Q: What does r2SCAN+rVV10 shifted to the HSE06 gap give for monoclinic C4H6N6O in Cc?
A: The refractive index at 589 nm in a direction 6° from the a axis is 1.59, the index of refraction at 589 nm almost perpendicular to the ab-plane is 1.81 and the refractive index n along [010] at λ = 589 nm is 1.82.

Task: estimate the r²SCAN result for orthorhombic Nb-W-Ir compound Nb3WIr4 in Pmmm.
Answer: average Bader charge of Nb 1.29 e, average Bader charge of W 0.70 e and average Bader charge of Ir -1.15 e

Task: estimate the r2SCAN+rVV10 result for monoclinic Sc4Bi2AsTe in P2/m.
Answer: shear modulus μ 44.4 GPa, Young modulus 111 GPa, ν 0.25, mass density 6.75 g/cm^3, inverse volume compressibility 73.4 GPa and A_U 0.77

Task: estimate the r2SCAN+rVV10 result for monoclinic C14H20N2O2S in P21.
Answer: electric field gradient (EFG) V_zz at sulfur nuclei 3.13 ×10²¹ V/m², electric field gradient asymmetry η at the sulfur nucleus 0.17, abs(C_Q) for S 5.25 MHz and highest zero-field quadrupole resonance frequency of the S nuclei 2.64 MHz

Q: What does r²SCAN give for orthorhombic Sc-W-Mo compound ScWMo2 in Imm2?
A: The interband part of Im ε(ω) at a photon energy of 3 eV is 20 and the interband part of Im ε(ω) at a photon energy of 5 eV is 14.

Q: What does r2SCAN+rVV10 give for orthorhombic yttrium gold selenide Y7AuSe5 in Cmcm?
A: The free-carrier plasma frequency is 2.78 eV, the root mean square (RMS) electron velocity on the Fermi surface is 3.75 ×10⁵ m/s, the bulk resistivity × electron mean free path is 25.5 ×10⁻¹⁶ Ω m², the smallest intraband plasma frequency is 2.12 eV, the largest intraband plasma frequency is 3.37 eV and the ρλ product along the best axis is 18.5 ×10⁻¹⁶ Ω m².

Q: What does r2SCAN shifted to the HSE06 gap give for trigonal lead magnesium cadmium fluoride PbMgCdF6 in P-31c?
A: The n(E ⊥ c) at 589 nm is 1.60 and the refractive index along the c axis at 589 nm is 1.59.

Task: estimate the r²SCAN result for tetragonal EuCuTeF in P4/nmm.
Answer: 5d orbital population per Eu atom (occupied states) 0.9, occupied Eu 5d band center relative to the valence band maximum -5.17 eV, 4f orbital population per Eu atom (occupied states) 7.0, occupied Eu 4f band center relative to the valence band maximum -0.12 eV, 3d orbital population per Cu atom (occupied states) 9.8 and occupied Cu 3d band center relative to the valence band maximum -3.25 eV

Q: What does r²SCAN give for ScZr2Ni4Si4 in Immm?
A: The C44 is 104 GPa, the C55 is 108 GPa and the C66 is 122 GPa.

Q: What does r²SCAN give for Sr3PdSn3Ge2 in P-62m?
A: The resistivity–mean free path product along the worst axis is 28.5 ×10⁻¹⁶ Ω m².

Task: estimate the r²SCAN result for rhombohedral potassium niobate.
Answer: E_f -2.78 eV atom⁻¹
Measurements on KNbO3 (orthorhombic perovskite, Amm2) find a formation enthalpy of -1336 kJ/mol (powder, 298 K, oxide melt solution calorimetry with thermochemical cycle).

Q: What does r2SCAN+U give for Ba2LuUO6 in I4/m?
A: The total magnetic moment per atom is 0.00 μB/atom.